Simulation summary

compound	space group	system	method	remark	result	experiment
Ba2BiTaO6	R-3	+1.6% biaxial strain in (0001), no Poisson relaxation	SevenNet-0+D3(BJ) (machine-learned potential)	-	E_strain 7.720 meV per atom; half-trace of the in-plane stress tensor (compression negative) 4.647 GPa	-
Cu2O	Pn-3m	+4.5% biaxial strain in the (001) plane	rigid-ion Morse (force field)	-	cell volume per atom 12.7 A^3/atom	unstrained Cu2O (Pn-3m): volume = 12.96 Å³/atom (diffraction)
Sc2InGaO6	R3	R3 order with 23% unlike pairs	MACE-MPA-0 (machine-learned potential)	-	cell volume per atom 11.8 A^3/atom	-
SnSi9	I-4	-	DFT (PBEsol)	doubtful	one-third of the trace of the high-frequency dielectric tensor 14.36; direction-averaged n(0) 3.789	-